First-principles data

Formula  Space group  Case  Method  Remark  Result  expt.
MoSSe  P-6m2  Nb substituting for Mo (next to 6 S), 1 in 8  DFT-LDA  doubtful: it includes the strain energy of another functional's geometry  substitution energy -0.74 eV  -
GaAlO3(0001)  R-3  8.8 Å film  GGA-PBE  -  ionization potential 6.63 eV  -
B4N3P  R-3m  sheet, 2 layers  r²SCAN  -  electron affinity 2.94 eV  -
tetragonal SrTiO3  I4/mcm  -  GGA-PBE  -  theoretical band gap 1.79 eV  band gap 3.26 eV (perovskite, single crystal, 3 K, optical absorption)
ordered Si0.75Ge0.25O2  C2  -  GGA-PBEsol  -  hole mass (harmonic mean over directions) 2.342 m_e  -
epsilon-Cu3Sn  Pmmn  (100) surface, 8.5 Å film  MACE-MPA-0 (machine-learned potential)  -  surface energy 0.80 J/m²  -
ordered Hf0.5Zr0.5O2(110)  I4_1/a  5.3 Å film  r²SCAN  -  electron affinity 1.94 eV  -
Li2AgCd(100)  F-43m  6.9 Å film  GGA-PBEsol  doubtful  density of states within about 0.2 eV of the Fermi level 0.464 states/eV per atom  -
LaAgO2(11-20)  P6_3/mmc  9.6 Å film  GGA-PBE  -  surface energy 0.65 J/m²  -
ordered Sn0.25Si0.75S0.25Se1.75  P1  -  r²SCAN  -  density 3.959 g/cm³; mean distance to the nearest neighbour 2.270 Å; lattice constant a 5.946 Å; lattice constant b 6.269 Å; lattice constant c 10.52 Å; mean distance from Sn to its 4 nearest neighbours 2.522 Å  -
Si6CN7  P1  close pair  GGA-PBEsol  -  shortest distance between the two C atoms 2.724 Å  -
SiGeN2O  Cc  -  MACE-MPA-0 (machine-learned potential)  -  energy of mixing from Ge2N2O and Si2N2O in the Cmc21 structure 0.964 meV/atom  -
MnPtSe3S  -  sheet  DFT-LDA  -  net magnetic moment 0.50 μB per atom  -
nickel disilicide(111)  Fm-3m  12.5 Å film  DFT-LDA  -  work function 4.73 eV  NiSi2 (Fm-3m): work function 5.03 eV
tetragonal WO3  P4/ncc  -  GGA-PBE  -  formation energy -2.16 eV per atom  WO3 (P21/c): formation enthalpy -2.185 eV/atom
ordered NbW0.5Mo0.5S4  Pmm2  -  DFT-LDA  doubtful  density of states within about 0.4 eV of the Fermi level 0.445 states/eV per atom  -